With DFT (PBE), we obtain for TaWS<sub>2</sub>Se<sub>2</sub> in P3m1 a D(E) averaged from about 0.2 eV below to about 0.2 eV above E<sub>F</sub> of 0.431 states/eV per atom. With BLYP, we obtain for Pt<sub>5</sub>SnPb in P4/mmm a D(E) averaged from about 0.2 eV below to about 0.2 eV above E<sub>F</sub> of 0.287 states/eV per atom. With DFT (PBE), we obtain for Pt<sub>2</sub>PdNiSi<sub>4</sub> in Pm ((100) plane strained biaxially by +2.4%, remaining dimensions unchanged) a D(E) averaged from about 0.2 eV below to about 0.2 eV above E<sub>F</sub> of 0.331 states/eV per atom, an E<sub>strained</sub> − E<sub>unstrained</sub> of 18.27 meV per atom and a mean in-plane stress (negative in compression) of 7.863 GPa. With DFT (PBEsol), we obtain for TiCo<sub>2</sub>Nb in P4/mmm (remark: not the ground state) a D(E) averaged from about 0.2 eV below to about 0.2 eV above E<sub>F</sub> of 1.280 states/eV per atom, an average Fermi velocity of 2.677 10⁵ m/s, a degree of spin polarisation around E<sub>F</sub> of 17.21 % and a largest atomic spin magnetic moment of 1.003 Bohr magnetons. With DFT (PBEsol), we obtain for DyFeCo4 in P-6m2 a D(E) averaged from about 0.2 eV below to about 0.2 eV above E<sub>F</sub> of 2.057 states/eV per atom, a degree of spin polarisation around E<sub>F</sub> of -79.94 % and a largest atomic spin magnetic moment of 4.595 Bohr magnetons. With DFT (PBE), we obtain for Ti<sub>4</sub>MoN<sub>5</sub> in R-3m (remark: doubtful) a D(E) averaged from about 0.2 eV below to about 0.2 eV above E<sub>F</sub> of 0.421 states/eV per atom. With revPBE, we obtain for Pt<sub>3</sub>Au in Pm-3m a D(E) averaged from about 0.2 eV below to about 0.2 eV above E<sub>F</sub> of 1.115 states/eV per atom. With r2SCAN+rVV10, we obtain for Ge<sub>3</sub>Sn in P3m1 a D(E) averaged from about 0.2 eV below to about 0.2 eV above E<sub>F</sub> of 0.049 states/eV per atom. With DFT (PBE), we obtain for HfMoC<sub>2</sub> in P4/mmm a D(E) averaged from about 0.2 eV below to about 0.2 eV above E<sub>F</sub> of 0.397 states/eV per atom and an average Fermi velocity of 6.711 10⁵ m/s. Calculations on CuCdSe<sub>2</sub> in R3m with r2SCAN meta-GGA yield a D(E) averaged from about 0.2 eV below to about 0.2 eV above E<sub>F</sub> of 0.567 states/eV per atom and an average Fermi velocity of 4.041 10⁵ m/s. With DFT (PBEsol), we obtain for rock salt ZrN a D(E) averaged from about 0.2 eV below to about 0.2 eV above E<sub>F</sub> of 0.325 states/eV per atom, an average Fermi velocity of 10.39 10⁵ m/s, a VRH shear modulus G of 162.8 GPa, an E<sub>Hill</sub> of 406.6 GPa, an elastic stiffness constant C<sub>11</sub> of 589.4 GPa and an elastic stiffness constant C<sub>12</sub> of 110.2 GPa. In the lab, it shows a shear modulus of 159 GPa (NaCl type), a Young's modulus of 510 GPa (fcc), a C11 of 471 GPa (295 K, neutron scattering) and a C12 of 88 GPa (295 K, neutron scattering). Calculations on CaCdSn2 in P4/mmm (-1.2% biaxial strain in the (001) plane) with PBE+SOC yield a D(E) averaged from about 0.2 eV below to about 0.2 eV above E<sub>F</sub> of 0.430 states/eV per atom. Calculations on HfSe in P-6m2 (cell parameters taken from HfS) with DFT (PBEsol) yield a D(E) averaged from about 0.2 eV below to about 0.2 eV above E<sub>F</sub> of 0.082 states/eV per atom. With DFT-LDA, we obtain for an ultrathin sheet of Mo<sub>2</sub>V<sub>2</sub>Se<sub>3</sub>Te<sub>5</sub> a D(E) averaged from about 0.2 eV below to about 0.2 eV above E<sub>F</sub> of 0.506 states/eV per atom. With vdW-DF-cx, we obtain for a sheet of Mn2FeO6 (remark: not the ground state) a D(E) averaged from about 0.2 eV below to about 0.2 eV above E<sub>F</sub> of 0.646 states/eV per atom, a degree of spin polarisation around E<sub>F</sub> of -99.97 % and a largest atomic spin magnetic moment of 2.726 Bohr magnetons. With DFT (PBEsol), we obtain for Pd<sub>2</sub>InGe in Pmn2<sub>1</sub> a D(E) averaged from about 0.2 eV below to about 0.2 eV above E<sub>F</sub> of 0.308 states/eV per atom. Calculations on CuIn4AuSn4 in C2 with revPBE yield a D(E) averaged from about 0.2 eV below to about 0.2 eV above E<sub>F</sub> of 0.403 states/eV per atom. Calculations on In<sub>3</sub>Al in P-6m2 with SCAN yield a D(E) averaged from about 0.2 eV below to about 0.2 eV above E<sub>F</sub> of 0.445 states/eV per atom. With DFT (PBEsol), we obtain for MgAg<sub>5</sub>Cd<sub>4</sub> in P4/mmm ((110) plane strained biaxially by -3%, remaining dimensions unchanged) a D(E) averaged from about 0.2 eV below to about 0.2 eV above E<sub>F</sub> of 0.237 states/eV per atom, an E<sub>strained</sub> − E<sub>unstrained</sub> of 25.86 meV per atom and a mean in-plane stress (negative in compression) of -8.134 GPa. Calculations on NiAgIn in P3m1 (+2% uniaxial strain parallel to [1-100]) with rSCAN yield a D(E) averaged from about 0.2 eV below to about 0.2 eV above E<sub>F</sub> of 0.445 states/eV per atom. Calculations on Ni<sub>3</sub>Zn<sub>3</sub>GaSb in Amm2 with LAK yield a D(E) averaged from about 0.2 eV below to about 0.2 eV above E<sub>F</sub> of 0.385 states/eV per atom. With DFT (PBEsol), we obtain for PdCd<sub>3</sub> in Pm-3m a D(E) averaged from about 0.2 eV below to about 0.2 eV above E<sub>F</sub> of 0.305 states/eV per atom. With DFT-LDA, we obtain for AgSn in P63/mmc a D(E) averaged from about 0.2 eV below to about 0.2 eV above E<sub>F</sub> of 0.352 states/eV per atom, an average Fermi velocity of 11.46 10⁵ m/s and a relative energy vs. the P3m1 polymorph of -105.5 meV per atom. Calculations on awaruite (FeNi<sub>3</sub>) with DFT (PBE) yield a D(E) averaged from about 0.2 eV below to about 0.2 eV above E<sub>F</sub> of 0.736 states/eV per atom, a degree of spin polarisation around E<sub>F</sub> of -57.93 % and a largest atomic spin magnetic moment of 2.867 Bohr magnetons. When FeNi3 (Pm-3m) is measured, the ordered moment is 3 μB (for Fe, ordered alloy, approximate value, neutron scattering). With DFT (PBE), we obtain for ZnFeSe2 in P-4m2 (on the lattice of MnFeSe2) a D(E) averaged from about 0.2 eV below to about 0.2 eV above E<sub>F</sub> of 0.725 states/eV per atom, an average Fermi velocity of 2.492 10⁵ m/s, a degree of spin polarisation around E<sub>F</sub> of -47.98 % and a largest atomic spin magnetic moment of 2.352 Bohr magnetons. Calculations on K2ZrWO6 in P4/mmm (+1.5% shear strain between [110] and [001]) with DFT (PBEsol) yield a D(E) averaged from about 0.2 eV below to about 0.2 eV above E<sub>F</sub> of 0.097 states/eV per atom, an E<sub>strained</sub> − E<sub>unstrained</sub> of 0.699 meV per atom and a shear component of the stress tensor of 1.134 GPa. With DFT (PBEsol), we obtain for AgInCuSn in Pm (-1% uniaxial strain parallel to [001]) a D(E) averaged from about 0.2 eV below to about 0.2 eV above E<sub>F</sub> of 0.347 states/eV per atom, an E<sub>strained</sub> − E<sub>unstrained</sub> of 0.373 meV per atom and a tension-positive uniaxial stress of -0.465 GPa. Calculations on Nb<sub>3</sub>Mo<sub>3</sub>C<sub>4</sub> in P4mm (at p = 2.5 GPa) with DFT (PBEsol) yield a D(E) averaged from about 0.2 eV below to about 0.2 eV above E<sub>F</sub> of 0.469 states/eV per atom. Calculations on GeFe2O4 in I-42m with AM05 (remark: not the ground state; doubtful: it relaxed to a cell whose proportions differ from the given one's by over 8%) yield a D(E) averaged from about 0.2 eV below to about 0.2 eV above E<sub>F</sub> of 0.653 states/eV per atom, a degree of spin polarisation around E<sub>F</sub> of -99.67 % and a largest atomic spin magnetic moment of 3.560 Bohr magnetons. When GeFe2O4 (Fd-3m) is measured, the ordered moment is 3 μB (for Fe, give or take 0.1, in a non-coplanar order with six propagation vectors, by neutron diffraction, on a single crystal). Calculations on NbWS<sub>4</sub> in P-6m2 (+1% isotropic strain within the (0001) plane) with DFT-LDA yield a D(E) averaged from about 0.2 eV below to about 0.2 eV above E<sub>F</sub> of 0.423 states/eV per atom, an E<sub>strained</sub> − E<sub>unstrained</sub> of 2.921 meV per atom and a mean in-plane stress (negative in compression) of 2.741 GPa. With DFT (PBEsol), we obtain for CoPtNi2 in Cmmm a D(E) averaged from about 0.2 eV below to about 0.2 eV above E<sub>F</sub> of 1.385 states/eV per atom, an average Fermi velocity of 2.499 10⁵ m/s, a degree of spin polarisation around E<sub>F</sub> of -68.82 % and a largest atomic spin magnetic moment of 1.841 Bohr magnetons. Calculations on Ga<sub>2</sub>NAs in P3m1 (cell parameters taken from Ga<sub>2</sub>NP) with DFT (PBE) yield a D(E) averaged from about 0.2 eV below to about 0.2 eV above E<sub>F</sub> of 0.118 states/eV per atom.